Computed values

With HSEsol+SOC, we obtain for TiCu3LiTe4 (P-43m, cubic) a lowest zone-centre optic mode frequency (negative when imaginary) of 56.66 cm-1.
With PET-OMat-S (machine-learned potential), we obtain for InNiZr2 (P4/mmm, tetragonal) a C44 of 35.00 GPa, a ν (Hill average) of 0.386, a polycrystalline longitudinal elastic wave velocity vl of 4.248 km/s, a polycrystalline transverse sound velocity of 1.833 km/s and a Debye characteristic temperature from elastic data of 230.0 K.
Calculations on Pd3Pt5Ag (Imm2) with PBEsol yield a DOS within ~0.4 eV of EF of 1.453 states/eV per atom, a GH of 72.41 GPa, a modulus of elasticity (Hill average) of 197.3 GPa, a highest zone-center phonon frequency of the computed cell of 202.1 cm-1, an alloy formation enthalpy from the I4/mmm parent compounds Pt8Ag and Pd8Ag of -19.51 meV per atom and a ν (Hill average) of 0.362.
With PBEsol, we obtain for InAgAt4 (I-4, tetragonal) (+0.8% equibiaxial strain in (001)) a strain energy per atom of 0.143 meV per atom and an avg. in-plane stress (+ = tension) of 0.077 GPa.
With PBE0, we obtain for LiYPdSi (F-43m) a calculated Eg of 1.46 eV.
Calculations on CdB2GeO6 (R-3, rhombohedral) with GAM (remark: doubtful) yield a harmonic mean of the directional hole effective masses of 1.851 mₑ.
With HSE06, we obtain for Hg2Tl2RbCsS4 (P2, monoclinic) a highest zone-center phonon frequency of the computed cell of 364.1 cm-1.
Calculations on Ge5STe4 (C2/m, monoclinic) with optB88-vdW yield a volume per atom of 26.8 Å³/atom.
With PBEsol, we obtain for MoTa2 (Fmmm, orthorhombic) a calculated Eg of 0.00 eV.
With PBEsol, we obtain for HgMgS2 (I41/amd, tetragonal) a DOS within ~0.2 eV of EF of 0.145 states/eV per atom.
Calculations on Zn4SiGeO8 (F-43m, cubic) with PBEsol yield an incompressibility of 194 GPa.
With r2SCAN+SOC, we obtain for SnInTlHgI4 (Cm, monoclinic) an alloy formation enthalpy from the C2/m parent compounds HgTl2SnI4 and HgIn2SnI4 of 0.182 meV per atom.
With r2SCAN, we obtain for wurtzite-derived Mg2SbN3 (uniaxial strain ∥ [001]: -2.4%) a lowest zone-centre optic mode frequency (negative when imaginary) of 143.9 cm-1, a directionally averaged lattice thermal conductivity κL at room temperature of 40.17 W/m·K and a lattice thermal conductivity (κxx + κyy + κzz)/3 at room temperature with one isotope per element of 41.65 W/m·K.
With HSE06, we obtain for AlMn (P4/mmm, tetragonal) (5 GPa) a DOS within ~0.2 eV of EF of 0.305 states/eV per atom, a spin polarization ratio near the Fermi energy of -48.29 % and a maximum local spin moment of 3.810 μ_B. In experiments on AlMn (τ, P4/mmm) at ambient pressure, the ordered moment is 1.94 μB (for Mn).
With MS2, we obtain for SnIn2MgAs4 (I-42m, tetragonal) a calculated Eg of 0.51 eV.
Calculations on FeTa5 (Cmmm, orthorhombic) with r2SCAN (remark: without LO-TO splitting) yield a highest Γ-point phonon frequency of 201 cm-1.
Calculations on BeMg2S3 (Cc, monoclinic) with PBEsol yield a volume per atom of 19.4 Å³/atom.
Calculations on wurtzite BeS with QSGW yield a calculated Eg of 5.48 eV. In the lab, BeS (F-43m) shows a band gap of 5.5 eV.
Calculations on Be5CdS4Te2 (P3m1, trigonal) with SCAN yield an average electron effective mass of 0.49 mₑ.
With r2SCAN, we obtain for Rh2FeZr3 (P4/mmm, tetragonal) a heat of formation of -0.60 eV per atom.
With HISS, we obtain for VZr2C3 (P4/mmm, tetragonal) (same cell size and shape as Ta2VC3) a calculated Eg of 0.00 eV.
Calculations on Sn7S2Se2Te3 (C2/m, monoclinic) with PET-OMAD-S (machine-learned potential) (remark: without LO-TO splitting) yield a highest Γ-point phonon frequency of 178 cm-1.
With PBEsol, we obtain for FeSi (R-3m) an incompressibility of 259 GPa. In the lab, FeSi (P213) shows a bulk modulus of 178 GPa (X-ray diffraction in a diamond anvil cell).
Calculations on Ca2Co3Au (R-3m) with r2SCAN yield a lowest zone-centre optic mode frequency (negative when imaginary) of 111.5 cm-1.